Simulation summary

Experiment gives RbScO2 (P63/mmc) at ambient pressure a volume of 14.63 Å³/atom (diffraction). Calculations on RbScO₂ [P6₃/mmc, #194] (external pressure of 3 GPa) with GGA-PBEsol yield a mean atomic volume of 14.0 Å³/atom.
With r²SCAN, we obtain for TlO [I4/mmm, #139] a mean atomic volume of 20.3 Å³/atom.
Calculations on Ba₂CdWO₆ [I4/m, #87] with HSE06 yield a mean atomic volume of 14.6 Å³/atom.
Calculations on YZrNb₂Ge₂ [P4mm, #99] with HSEsol yield a mean atomic volume of 19.3 Å³/atom.
With MACE-MPA-0 (machine-learned potential), we obtain for Nb₄B₂SnTe [P6̄m2, #187] (uniaxial [112̄0] strain of -2.4%) a mean atomic volume of 16.2 Å³/atom.
With r²SCAN+D3(BJ), we obtain for As2Te5 [C2/m] a mean atomic volume of 31.7 Å³/atom.
Calculations on AgCu₂AsTe₄ [I4̄2m, #121] with PET-OMAD-S (machine-learned potential) yield a mean atomic volume of 27.5 Å³/atom.
Calculations on GaBNAs [P6̄m2, #187] with PET-OMAD-S+D3(BJ) (machine-learned potential) yield a mean atomic volume of 15.1 Å³/atom.
With MACE-MPA-0 (machine-learned potential), we obtain for PbCd3TeSSe2 [Cm] a mean atomic volume of 32.3 Å³/atom.
With HSE06, we obtain for HfZr₄ [Immm, #71] a mean atomic volume of 23.0 Å³/atom.
With OFR2, we obtain for YZrP₂ [P4/mmm, #123] a mean atomic volume of 20.0 Å³/atom.
Calculations on LaW₂Si₂C [P4/mmm, #123] with r²SCAN yield a mean atomic volume of 16.4 Å³/atom.